DFT results

Experiment gives CuAlO2 (P63/mmc) a volume of 9.99 Å³/atom (diffraction).
Q: What does PBEsol give for 2H-CuAlO2 (space group P63/mmc)?
A: The cell volume per atom is 10 Å^3/atom.

Task: estimate the rev-vdW-DF2 result for a sheet of TaS2 (two layers, turned 180°, S over Ta).
Answer: density of states N(E) averaged over approximately E_F ± 0.2 eV 0.752 states/eV per atom

Q: What does PET-OMAD-S+D3(BJ) (machine-learned potential) give for a sheet of SnS2 (two layers, parallel, S over Sn)?
A: The interlayer binding energy E_b of the two sheets is 0.470 J/m2.

Task: estimate the r2SCAN+D3(BJ) result for a sheet of InGaTe2 (two layers, turned 180°, Te over In).
Answer: computed E_gap 1.2 eV

Q: What does r2SCAN give for Ru4Zn2SnGe (space group P4/mmm) (1 + 1 superlattice)?
A: The ρ_calc is 10.61 g/cm3, the mean NN distance is 2.620 Å, the lattice constant a is 3.063 Å, the unit cell dimension c is 12.12 Å, the mean separation ⟨d⟩ between germanium and its 8 closest neighbors is 2.579 Å and the mean separation ⟨d⟩ between tin and its 8 closest neighbors is 2.710 Å.

Task: estimate the LDA result for CdI2-type HfSe2.
Answer: cell volume per atom 23 Å^3/atom

Q: What does PBE give for an isolated sheet of GeSb2Te4?
A: The computed smallest valence-to-conduction band gap at the same k-point is 0.522 eV.

Task: estimate the PBE+D3(BJ) result for an isolated sheet of ordered In0.5Ga0.5Se (bilayer, 180° twist, Se on top of Se).
Answer: interlayer binding energy E_b of the two sheets 0.195 J/m2

Q: What does PBE+D3(BJ) give for HfZrSSeTe2 (space group P3m1) (1 + 1 superlattice)?
A: The heat of formation is -1.2 eV per atom.

Q: What does PBE+D3(BJ) give for SbAsS2I2 (space group #11) (SL with (m, n) = (2, 2))?
A: The electron effective mass is 0.27 mₑ.

Q: What does PBEsol give for TiVCrN3 (space group P-3m1)?
A: The cell volume per atom is 9 Å^3/atom.

Task: estimate the PBE+D3(BJ) result for an isolated sheet of BiSbTe3 (180°-twisted bilayer with Te directly above non-interfacial Te) (remark: doubtful).
Answer: CBM depth below vacuum 4.2 eV

Task: estimate the Stillinger-Weber (force field) result for Cd3STeSe (space group Pmm2) (1 + 1 superlattice).
Answer: cell volume per atom 29 Å^3/atom

Q: What does HSE06@PBE give for an isolated sheet of Bi2SeTe2 (bilayer, 180° twist, Te on top of Te) (remark: doubtful)?
A: The ionization energy is 6.0 eV.

Q: What does r2SCAN+rVV10 give for a sheet of MnBi2Te4 (two layers, parallel, Te over Bi)?
A: The ionization energy is 4.8 eV.

Q: What does MACE-MPA-0 (machine-learned potential) give for Co2Ir2NiCu3 (space group P2) (1 + 1 superlattice)?
A: The arithmetic mean of the Voigt and Reuss shear moduli is 81.38 GPa, the Hill Young's modulus E_H is 214.4 GPa, the Γ-point frequency of the computational cell's topmost phonon branch is 236.7 1/cm, the ν_H is 0.317, the polycrystalline longitudinal sound velocity is 4.917 km s⁻¹ and the transverse wave speed c_T in a polycrystalline solid is 2.543 km s⁻¹.

Q: What does SevenNet-0+D3(BJ) (machine-learned potential) give for BeBrCl (space group #46) (SL with (m, n) = (1, 1))?
A: The cell volume per atom is 25 Å^3/atom.

Q: What does PBE+D3(BJ) give for an isolated sheet of InTe (parallel-stacked bilayer, Te on top of Te)?
A: The ionization energy is 5.2 eV.

Task: estimate the r2SCAN result for an isolated sheet of BiSnSbTe4 (180°-twisted bilayer with Te directly above non-interfacial Te) (remark: doubtful).
Answer: CBM depth below vacuum 4.3 eV

Q: What does EAM (force field) give for PtNiFe2 (space group #47)?
A: The arithmetic mean of the Voigt and Reuss shear moduli is 42.87 GPa, the Hill Young's modulus E_H is 118.5 GPa and the Γ-point frequency of the computational cell's topmost phonon branch is 279.8 1/cm.

Task: estimate the PET-OMat-S (machine-learned potential) result for Ir3LuB2 (space group #191).
Answer: heat of formation -0.7 eV per atom

Experiment gives Ag2LiGe (Fm-3m) a volume of 15.82 Å³/atom (diffraction).
Q: What does PBEsol give for Ag2LiGe (space group #225)?
A: The cell volume per atom is 16 Å^3/atom.

Task: estimate the PET-MAD-S 1.6+D3(BJ) (machine-learned potential) result for AlGaAsP (space group Pmm2) (4 + 4 superlattice).
Answer: cell volume per atom 21 Å^3/atom

Task: estimate the PBEsol result for Pb2MnSe2Te (space group P3m1) (remark: doubtful: the gap is so narrow that the bands may be crossed or inverted).
Answer: computed E_gap 0.0 eV